Simulation summary

According to Tersoff (force field), 4H diamond (C) (space group P63/mmc) has a second-order elastic constant C44 of 537.9 GPa, a polycrystalline Poisson's ratio ν (Hill average) of 0.035, an empirically predicted hardness HV of 86.72 GPa, a longitudinal acoustic velocity (polycrystalline average) of 18.40 km/s, a speed of sound (shear waves, polycrystal) of 12.77 km/s and a Debye temperature derived from elastic moduli of 2319 K. Experimentally, C (Fd-3m) has a Debye temperature of 2244 K (from elastic constants, resonant ultrasound spectroscopy). Experimentally, C (cubic, Fd-3m) has a transverse speed of sound of 12.304 km/s (0 K). Experimentally, C (diamond, Fd-3m) has a Poisson's ratio of 0.07 (298 K), a Vickers hardness of 10000 kgf/mm², or 98.067 GPa (CVD diamond) and a longitudinal speed of sound of 18.1 km/s (298 K).
According to PBE+D3(BJ), GeSSe (space group P3m1) has a second-order elastic constant C44 of 11.28 GPa.
At the PET-OMat-S (machine-learned potential) level, MnRu₃ (space group P4/mmm) shows a second-order elastic constant C44 of 172.9 GPa, a polycrystalline Poisson's ratio ν (Hill average) of 0.093, a longitudinal acoustic velocity (polycrystalline average) of 5.197 km/s, a speed of sound (shear waves, polycrystal) of 3.481 km/s and a Debye temperature derived from elastic moduli of 478.6 K.
According to GGA-PBEsol, B2 VRu (space group Pm3̄m) has a second-order elastic constant C44 of 108.2 GPa, a polycrystalline Poisson's ratio ν (Hill average) of 0.360, a longitudinal acoustic velocity (polycrystalline average) of 6.371 km/s, a speed of sound (shear waves, polycrystal) of 2.979 km/s and a Debye temperature derived from elastic moduli of 423.5 K.